Within DFT-PBEsol, a Sc-on-Ti substitution in Ti$_{4}$Co$_{7}$Ge$_{6}$ (Im-3m) (1 in 8) is found to have a density of states within about 0.4 eV of the Fermi energy of 0.672 states/eV per atom.
CoNi$_{2}$Sn$_{4}$ (C2/m) was studied in SevenNet-0 (machine-learned potential), where its volume equals 18 Å^3/atom.
An I-on-At substitution (4-fold site) in CsCaAt$_{3}$ (Cmcm) (16.7% I) was studied in LAK, where its calculated maximum gap around the Fermi energy equals 3.214 eV and its calculated E$_{LUMO}$ − E$_{HOMO}$ equals 3.214 eV.
Within DFT-HSE06, Mn substituting for Ti (site 3 of 4) in WTi2C2Si (P3m1) (1 in 16) is found to have a spin polarization around the Fermi energy of 3.99 %, a net μ$_{spin}$ per cell of 4.018 μB and a largest local spin magnetic moment μ$_{spin}$ of 3.531 μB.
Ti$_{2}$Pd$_{2}$Sn (R-3m) was studied in PET-OMat-S (machine-learned potential), where its volume equals 17 Å^3/atom.
Within HSE12s, a (0001)-oriented LaLuO$_{3}$ surface (R-3) (10.2 Å film) is found to have a valence band maximum below the vacuum level of 3.6 eV.
Within DFT-r2SCAN, a neutral vacant Zr site (site 3 of 4) in Zr$_{3}$CN$_{2}$ (P-6m2) (36-atom cell) is found to have a density of states within about 0.4 eV of the Fermi energy of 0.295 states/eV per atom.
A Zr-on-Ti substitution in TiSn$_{2}$S$_{2}$Se$_{4}$ (P-3m1) (1 in 4) was studied in HSE06+D3(BJ), where its calculated maximum gap around the Fermi energy equals 0.630 eV and its calculated E$_{LUMO}$ − E$_{HOMO}$ equals 0.630 eV.
a (10-10)-oriented Mg$_{3}$Ir$_{2}$RhIn$_{3}$ surface (P-62m) (19.9 Å film) was studied in HISS, where its work function Φ equals 4.1 eV.
Within DFT-r2SCAN, NbPt$_{4}$Pd$_{2}$ (C2/m) is found to have a volume of 15 Å^3/atom.
Within vdW-DF-C09, a neutral interstitial Li atom in Sr2ScRuO6 (R-3, rhombohedral) (30-atom cell, from the pure elements) (remark: not the ground state; doubtful: it includes the strain energy of another functional's geometry) is found to have an energy of formation of -0.5 eV.
Within DFT-PBEsol, Mg substituting for P (site 2 of 5) in BeP2 (C2/c) (1 in 32) (remark: doubtful) is found to have a substitutional energy of 2.5 eV.
Within OFR2, a neutral vacant Cu site (4-fold site) in Ca$_{2}$LaCu$_{4}$Si$_{4}$ (Immm) (33-atom cell, from the pure elements) (remark: doubtful: it includes the strain energy of another functional's geometry) is found to have an energy of formation of 1.2 eV.
RhPt (R-3m) was studied in DFT-r2SCAN, where its unit-cell edge length a equals 2.733 Å, its c-axis lattice parameter equals 26.96 Å, its ρ$_{calc}$ equals 17.02 g/cc, its mean NN distance equals 2.684 Å and its closest atom–atom distance equals 2.634 Å.
SrZnO$_{2}$ (Pnma) was studied in DFT-r2SCAN, where its calculated E$_{gap}$ equals 2.8 eV. Experimentally, SrZnO2 (Pnma) has a band gap of 3.95 eV (nanostructure, optical absorption edge).
Pb$_{6}$Sn$_{2}$Se$_{2}$AsTe$_{5}$ (Cm) (close pair) was studied in MACE-MPA-0 (machine-learned potential) (remark: doubtful: the cell, or its vacuum, may be too small for this result), where its pair interaction energy E$_{int}$ (negative values indicate attraction) equals -0.079 eV.
An Ag-on-Cu substitution in rhombohedral LaCuO$_{3}$ (1 in 8) was studied in OFR2, where its density of states within about 0.4 eV of the Fermi energy equals 0.256 states/eV per atom.
Within PET-MAD-S 1.6 (machine-learned potential), MgZr$_{3}$ (R-3m) is found to have a lowest zone-centre optic mode frequency (negative when imaginary) of 44.11 cm-1.
Within OFR2, neutral interstitial C in TaNi$_{4}$Cu (F-43m) (24-atom cell) is found to have a density of states within about 0.4 eV of the Fermi energy of 0.687 states/eV per atom.
Tl substituting for Sn in Cd3SnSe4 (I-42m) (1 in 4) was studied in DFT (LDA), where its calculated maximum gap around the Fermi energy equals 0.523 eV and its calculated E$_{LUMO}$ − E$_{HOMO}$ equals 0.000 eV.
The (100) surface of TaNi5 (Cmmm) (7.2 Å film) was studied in DFT-r2SCAN, where its work function Φ equals 4.7 eV.
A neutral N interstitial in Al2NP (Pmn21) (32-atom cell) was studied in DFT-r2SCAN, where its largest displacement magnitude among host-lattice atoms equals 0.424 Å.
Ta$_{4}$Pt$_{5}$ (I4/mmm) was studied in vdW-DF-cx (remark: doubtful: it includes the strain energy of another functional's geometry), where its E$_{form}$ equals -0.5 eV/atom.
Within PBEsol+DMFT, a Li-on-Pt substitution in half-Heusler TiPtGe (F-43m) (1 in 8) is found to have a maximum long-time d-shell magnetic moment in the paramagnetic phase of 0.175 μB and a maximum short-time (τ = 0) d-shell moment of 1.588 μB.